Computed values

DFT (LDA) run on Pb1 Sb2 Si1 (space group R3m) finished: elastic constant C11 = 35.41 GPa, elastic constant C12 = 0.53 GPa, elastic constant C13 = 2.76 GPa, elastic constant C33 = 31.32 GPa, elastic constant C44 = -5.62 GPa
HSE03 run on Cr1 N2 Ta1 (space group Cm) (remark: not the ground state) finished: largest spin moment on one atom = 2.690 μB
PET-OMat-S (machine-learned potential) run on anti-NiAs-type niobium nitride finished: volume = 11.1 Å³ per atom; vs measured: volume 10.55 Å³/atom (diffraction)
MACE-MPA-0 (machine-learned potential) run on Al1 Cu2 Ni1 (space group R3m) finished: lowest optical phonon at the zone centre (negative if imaginary) = 91.01 cm⁻¹
DFT-PBE run on cobalt monoboride (CoB) (space group Pnma), uniaxial strain ε = -2.4% along [010] finished: lattice constant a = 5.235 Å, lattice constant b = 2.991 Å, lattice constant c = 3.944 Å, density = 7.501 g/cm³, mean distance to the nearest neighbour = 1.958 Å, shortest distance from Co to its first shell of neighbours = 2.100 Å; vs measured: CoB (Pnma): a = 5.25, b = 3.042, c = 3.956 Å (powder X-ray diffraction, on the paper's own axes); unstrained CoB (Pnma): density 7.25 g/cm³ (single crystal, 291 K, specific gravity)
DFT (LDA) run on Hg3 Pb2 Se5 (space group I4̄m2) (remark: doubtful) finished: hole mass (harmonic mean over directions) = 0.522 m_e
optB88-vdW run on Co1 Ru3 Si4 (space group Pm) finished: magnetic moment = 0.05 μB per atom
DFT-PBE run on sodium bismuth titanate (NaBiTi₂O₆) (space group R3), under 4 GPa (remark: doubtful: it includes the strain energy of another functional's geometry) finished: enthalpy relative to the P4mm structure = -16.62 meV/atom
AM05 run on Au2 Cd1 Y1 (space group Fm3̄m), cell parameters taken from YAu₂In finished: density of states within about 0.2 eV of the Fermi level = 0.530 states/eV per atom, mean Fermi velocity = 7.246 10⁵ m/s
DFT-HSE06 run on Ag1 Cr1 P2 Se6, two-dimensional structure, in-plane uniaxial ε = +3.6%, ⊥ shortest lattice translation finished: electron affinity = 4.33 eV
DFT-r2SCAN run on LaFe3B4O12 (space group R32), +0.75% biaxial strain in the (0001) plane (remark: not the ground state) finished: largest spin moment on one atom = 4.190 μB, energy relative to the unstrained cell = 1.202 meV/atom, mean in-plane stress, positive in tension = 2.786 GPa
TPSS run on Al1 N2 Sc1 (space group R3̄m), ε_biax = +1% in the (112̄0) plane finished: hole mass (harmonic mean over directions) = 0.467 m_e